DFT results

TaVO5 (P-1)
functional: HSE
remark: doubtful: it includes the strain energy of another functional's geometry
mixing energy relative to Ta$_2$O$_5$ and V$_2$O$_5$ in the C2/c structure: 22.79 meV/atom

RuPt (P-6m2), (11-20) surface, 6.9 Å film
functional: SevenNet-l3i5 (machine-learned potential)
surface energy: 1.8 J/m^2

Ba$_2$Si$_3$Ge (Imm2)
functional: SOGGA
electronic DOS in a window of about ±0.4 eV centered on the Fermi energy: 0.518 states/eV per atom
mixing energy relative to BaSi$_2$ and BaGe$_2$ in the P6/mmm structure: 14.58 meV/atom

Sn$_4$TiS$_5$Se$_5$ (Cm), ultrathin sheet, 2 layers thick
functional: HSE06+D3(BJ)
calculated E$_g$^dir: 1.331 eV

thallium manganese tin chloride (Tl$_2$MnSnCl$_6$) (R-3), (10-10)-oriented surface, 8.6 Å slab
functional: HISS
remark: not the ground state
maximum spin magnetic moment on a single atom: 4.482 μ_B

Pb$_3$SSe$_2$ (P2$_1$/m), (010)-oriented surface, 8.5 Å slab
functional: r²SCAN
CBM depth below vacuum: 3.3 eV

β-niobium subcarbide, La-on-Nb substitution (LaNb), substitution level 1/18
functional: MVS
electronic DOS in a window of about ±0.4 eV centered on the Fermi energy: 0.533 states/eV per atom

yttrium cobalt nickel oxide (Y$_2$CoNiO$_6$) (R-3), neutral Co-on-Y antisite defect (CoY), 40-site supercell, all Δμ = 0 relative to the elemental phases
functional: r²SCAN
defect formation energy: 7.9 eV

intermetallic Pt$_4$PdCu$_4$ (I4/mmm), (100)-oriented surface, 8.0 Å slab
functional: r2SCAN+SOC
electronic DOS in a window of about ±0.2 eV centered on the Fermi energy: 0.863 states/eV per atom

Ti2InS (R3m), neutral O interstitial, 28-atom cell
functional: HISS
electronic DOS in a window of about ±0.4 eV centered on the Fermi energy: 0.479 states/eV per atom

LiNbO3-type MgTiO3 (R3c), Ni substituting for Ti, 1 in 8
functional: r²SCAN
remark: doubtful
calculated maximum bandgap in the neighbourhood of the Fermi energy: 1.687 eV
experimental value: undoped MgTiO3 (R-3): band gap 3.7 eV (298 K)

lanthanum gold sulfide (LaAuS$_2$) (C2/m)
functional: r²SCAN
lattice parameter a: 7.537 Å
unit cell dimension b: 4.600 Å
lattice parameter c: 7.133 Å

MnP-type zirconium monotelluride (Pnma)
functional: r²SCAN
lattice parameter a: 7.436 Å
unit cell dimension b: 3.811 Å
lattice parameter c: 6.995 Å
calculated density: 7.333 g/cm³
average nearest-neighbour interatomic distance: 2.884 Å
shortest interatomic distance: 2.884 Å
experimental value: a = 7.391, b = 3.772, c = 6.943 Å (293 K, diffraction, on the paper's own axes)

nickel hydride (Ni$_2$H) (P-3m1)
functional: HSE
remark: doubtful: the cells may be in different spin or electronic states, so their differences needn't come from the stated change
electronic DOS in a window of about ±0.4 eV centered on the Fermi energy: 0.365 states/eV per atom
near-E$_F$ spin polarization: -57.43 %
maximum spin magnetic moment on a single atom: 0.809 μ_B

InZnAsTe (R3m), (11-20)-oriented surface, 10.7 Å slab
functional: HSEsol+SOC
calculated band-gap energy: 1.3 eV

magnesium cadmium zinc telluride (MgCdZn$_3$Te$_5$) (Cm), (010)-oriented surface, 6.6 Å slab
functional: r2SCAN+rVV10+SOC
remark: doubtful: it includes the strain energy of another functional's geometry
surface energy: 0.4 J/m^2